Computed values

r2SCAN predicts that La3Ga5SnO14 (P321) has a calculated band-gap energy of 4.12 eV. As measured, La3Ga5SnO14 (P321) has a band gap of 4.6 eV (UV-vis absorption edge).
r2SCAN gives GaLaTeO$_{6}$ (P$\bar{3}$1c) a calculated band-gap energy of 4.17 eV.
r2SCAN gives Cr$_{2}$N (P$\bar{3}$1m) a calculated band-gap energy of 0.00 eV. Measurements on it find a band gap of 0 eV (metallic, no gap).
r2SCAN predicts that TlNa$_{5}$F$_{8}$ (I$\bar{4}$) has a calculated band-gap energy of 3.88 eV.
r2SCAN+U predicts that CrAg$_{3}$F$_{6}$ (R$\bar{3}$c) has a calculated band-gap energy of 1.99 eV.
r2SCAN predicts that Hf$_{2}$N (P$\bar{3}$m1) has a calculated band-gap energy of 0.00 eV.
r2SCAN+rVV10 gives SmTe$_{2}$ (P4/nmm) (remark: 4f levels left out) a calculated band-gap energy of 0.00 eV.
r2SCAN gives Na3LiWO5 (P-1) a calculated band-gap energy of 3.95 eV.